Simulation summary

crystal, symmetry, case, experiment, theory, remark, average volume per atom [Å³/atom]
Na4SnS4, P-421c, -2% uniaxial strain along [110], -, LDA, -, 22.1
Li2NiSiO4 (lithium nickel silicate), Fmm2, -, -, rigid-ion Morse (force field), doubtful: it relaxed to a cell whose proportions differ from the given one's by over 8%, 10.3
MgMn5S3Se3, P3m1, biaxially strained by +3% in the (10-10) plane, -, PBE, -, 24.9
ordered Ta0.5Nb0.5N, P3m1, -, -, r²SCAN, -, 13.1
zinc-blende silicon carbide, -, "ε_[110] = +1.2%, uniaxial", unstrained SiC (F-43m): volume 10.35 Å³/atom (diffraction), PBEsol+D3(BJ), -, 10.4
WCoGe, P-62m, biaxially strained by -2% in the (10-10) plane, -, PBEsol, -, 13.0
RbAu3AsI, P3m1, -, -, PBEsol, -, 31.4
Ga3P2Sb, P3m1, -, -, PET-OMat-S (machine-learned potential), -, 23.7
ordered In0.5Ga0.25Al0.25Sb, R3m, -, -, PBE+D3(BJ), -, 32.3
AuCuSn2, R3, +1% biaxial strain in the (0001) plane, -, PBE, -, 21.9
Pd3Cu3Ge2, R-3m, pressure: 4 GPa, -, PBE, -, 13.8
Mo5Ge3, I4/mcm, biaxially strained by -1.6% in the (001) plane, -, PET-MAD-S 1.6 (machine-learned potential), -, 14.7
Fe2NiZn, P4/mmm, -, -, PBEsol, -, 11.4
ordered Si2Ge0.5Sn0.5C, Pm, biaxially strained by +3% in the (100) plane, -, optB88-vdW, -, 17.9
CoNi4Si10, I4/mmm, +1% biaxial strain in the (001) plane, -, MACE-MPA-0 (machine-learned potential), -, 13.4
ordered ZnS0.6Te0.4, R3m, -, -, PET-OMat-S (machine-learned potential), -, 23.8